La3Ir (Pnma)
functional: r²SCAN
La phonon band center: 79 cm^-1
Ir phonon band center: 62 cm^-1

Zn3V4P6O24 (P-1, no. 2)
functional: r²SCAN+U and HSE06
wavenumber ν̃ of the most intense IR line: 1154 cm^-1
intensity of the strongest IR band: 3934 km/mol
sum of IR intensities: 34790 km/mol
highest LO frequency of the IR-active modes: 1257 cm^-1

BaGe2O5 (Cmce, no. 64)
functional: HSE06
high-frequency dielectric constant: 3.60
refractive index (RI): 1.90
birefringence δ: 0.082
reflectance in the transparent region below the gap: 0.096
electronic contribution to the polarizability: 10.9 Å³ per formula unit

MgNiFe4O8 (C2/m)
functional: HSE06
high-frequency dielectric constant: 5.02
refractive index (RI): 2.24
birefringence δ: 0.050
reflectance in the transparent region below the gap: 0.146
electronic contribution to the polarizability: 20.0 Å³ per formula unit

SeS (C2, no. 5), hole-type charge carriers
functional: HSE06 + SOC
S at carrier concentration 1e+18 cm⁻³ and T = 600 K: 656 μV K⁻¹
S at carrier concentration 1e+19 cm⁻³ and T = 600 K: 459 μV K⁻¹
S at carrier concentration 1e+20 cm⁻³ and T = 600 K: 266 μV K⁻¹
S at carrier concentration 1e+21 cm⁻³ and T = 600 K: 112 μV K⁻¹

Er3SmS6 (P21/m, no. 11), at a temperature of 300 K
functional: r²SCAN
lattice thermal conductivity (kL): 3.4 W/m·K
kL (no isotope scattering): 3.5 W/m·K
lattice thermal conductivity at a crystallite size of 100 nm: 2.3 W/m·K
lattice thermal diffusivity: 2.0 mm²/s
ρc_v: 1.67 MJ/(m³ K)
anharmonic linewidth/frequency (heat-capacity-weighted, %): 1.8

NbYBa2O6 (I4/m, no. 87), free carriers (electrons)
functional: r²SCAN + SOC
S at carrier concentration 1e+18 cm⁻³ and T = 900 K: -775 μV K⁻¹
S at carrier concentration 1e+19 cm⁻³ and T = 900 K: -577 μV K⁻¹
S at carrier concentration 1e+20 cm⁻³ and T = 900 K: -378 μV K⁻¹
S at carrier concentration 1e+21 cm⁻³ and T = 900 K: -183 μV K⁻¹

V3OF5 (C2/m, no. 12)
functional: r²SCAN+U
root-mean-square displacement of V along one axis at 298 K: 0.076 Å
root-mean-square displacement of O along one axis at 298 K: 0.087 Å
root-mean-square displacement of F along one axis at 298 K: 0.104 Å

ordered Cd0.2Zn0.8Se (I-4m2, no. 119)
functional: r²SCAN
largest squared electromechanical coupling factor for thickness-shear vibration: 0.2 %
highest e31,f under substrate clamping: 0.07 C/m2
(e31,f²/ε)_max: 0.1 GPa

monoclinic WZnO4, hole-type charge carriers
functional: r²SCAN + SOC
S at carrier concentration 1e+18 cm⁻³ and T = 300 K: 735 μV K⁻¹
S at carrier concentration 1e+19 cm⁻³ and T = 300 K: 537 μV K⁻¹
S at carrier concentration 1e+20 cm⁻³ and T = 300 K: 341 μV K⁻¹
S at carrier concentration 1e+21 cm⁻³ and T = 300 K: 158 μV K⁻¹

Al2ZnTe3Se (P1, no. 1), free carriers (electrons)
functional: HSE06 + SOC
(S²σ/τ)_max at T = 300 K: 9.4 ×10¹⁰ W/(m K² s)
(S²σ/τ)_max at T = 600 K: 33 ×10¹⁰ W/(m K² s)
(S²σ/τ)_max at T = 900 K: 63 ×10¹⁰ W/(m K² s)

RuCa2H6 (Fm-3m, no. 225), free carriers (electrons)
functional: r²SCAN + SOC
S at carrier concentration 1e+18 cm⁻³ and T = 900 K: -688 μV K⁻¹
S at carrier concentration 1e+19 cm⁻³ and T = 900 K: -490 μV K⁻¹
S at carrier concentration 1e+20 cm⁻³ and T = 900 K: -295 μV K⁻¹
S at carrier concentration 1e+21 cm⁻³ and T = 900 K: -122 μV K⁻¹

Ga2Li2GeS6 (Fdd2, no. 43), free carriers (electrons)
functional: r²SCAN + SOC
S at carrier concentration 1e+18 cm⁻³ and T = 300 K: -603 μV K⁻¹
S at carrier concentration 1e+19 cm⁻³ and T = 300 K: -406 μV K⁻¹
S at carrier concentration 1e+20 cm⁻³ and T = 300 K: -217 μV K⁻¹
S at carrier concentration 1e+21 cm⁻³ and T = 300 K: -56 μV K⁻¹

Sr4N2S (Cmcm)
functional: r²SCAN
Fröhlich coupling constant α for electrons: 1.45
polaron binding energy for electrons: 55 meV
electron-polaron mass m_pol: 0.42 m_e
hole–LO-phonon Fröhlich coupling αh: 2.97
hole polaron stabilization energy: 115 meV
hole polaron effective mass: 2.8 m_e

rhombohedral BiBaO3 (R-3, no. 148)
functional: r²SCAN
remark: has imaginary modes; without LO-TO splitting
highest Γ-point phonon frequency: 517 cm^-1
experiment: BiBaO3 (monoclinic distorted perovskite, C2/m): highest zone-centre phonon = 570 cm⁻¹ (Raman scattering)

Nd3UO6Cl3 (P63/m), at 600 K
functional: r²SCAN
cubic anharmonic force as a percentage of the harmonic force at classical thermal displacements: 19
percentage contribution of four-phonon processes to the scattering of heat-carrying phonons: 13
percent of lattice heat conduction due to interband phonon tunneling: 45

CsLi(NH2)2 (P6222)
functional: r²SCAN
maximum longitudinal piezoelectric modulus e: 0.00 C/m2
maximum d33 over all directions: 0.0 pC/N
magnitude of dh: 0.0 pC/N
largest longitudinal piezoelectric voltage constant: 0.0 mV m/N
highest electromechanical coupling constant K² (thickness mode): 0.0 %
highest e31,f under substrate clamping: 0.34 C/m2

PdFe2O5 (C2/c, no. 15), at a temperature of 600 K
functional: r²SCAN+U
cutoff frequency for 50% of the phonon heat transport: 74 cm^-1
cutoff frequency for 90% of the phonon heat transport: 221 cm^-1

BiCaSbO6 (P-31c, no. 163), free carriers (electrons)
functional: r²SCAN + SOC
S at carrier concentration 1e+18 cm⁻³ and T = 300 K: -397 μV K⁻¹
S at carrier concentration 1e+19 cm⁻³ and T = 300 K: -207 μV K⁻¹
S at carrier concentration 1e+20 cm⁻³ and T = 300 K: -67 μV K⁻¹

SnTb2S5 (Pbam, no. 55)
functional: r²SCAN + SOC
remark: The undoped crystal's own electrons and holes change the coefficient by 10 μV/K or more up to 10¹⁹ per cm³ at 600 K and up to 10²⁰ at 900 K, and the second set's often at heavier doping and lower temperature too. Those values, of which some even have their sign reversed, hang on the gap, and on giving electrons and holes the same relaxation time. r2SCAN usually makes a gap too narrow. In the DFT code and without spin-orbit coupling, HSE06 gives these bands a gap of 0.93 eV
intrinsic Scc(300 K): -655 μV K⁻¹
intrinsic Scc(600 K): -360 μV K⁻¹
intrinsic Scc(900 K): -262 μV K⁻¹

Ba2La2NiTe2O12 (R-3), at 300 K
functional: r²SCAN+U
lattice thermal conductivity (kL): 2.9 W/m·K
kL (no isotope scattering): 2.9 W/m·K
lattice thermal conductivity at a crystallite size of 100 nm: 2.0 W/m·K
lattice thermal diffusivity: 1.2 mm²/s
ρc_v: 2.41 MJ/(m³ K)
anharmonic linewidth/frequency (heat-capacity-weighted, %): 2.7

Hf2PSe2 (R-3m, no. 166)
functional: PBEsol + SOC
rms electron speed at EF: 0.69 ×10⁶ m/s
logarithmic moment ωln of the Eliashberg function: 14 meV
coupling-weighted RMS phonon energy: 19 meV
electron-phonon coupling constant λ times mean square phonon energy: 140 meV²
phonon energy ħω where cumulative λ(ω) reaches λ/2: 11 meV
phonon cutoff energy: 47 meV

Ti4Lu2O11 (C2/c, no. 15)
functional: r²SCAN
highest LO frequency of the IR-active modes: 820 cm^-1

AlNaSi2O6 jadeite
functional: r²SCAN
root-mean-square displacement of Na along one axis at 0 K: 0.062 Å
root-mean-square displacement of Al along one axis at 0 K: 0.043 Å
root-mean-square displacement of Si along one axis at 0 K: 0.039 Å
root-mean-square displacement of O along one axis at 0 K: 0.053 Å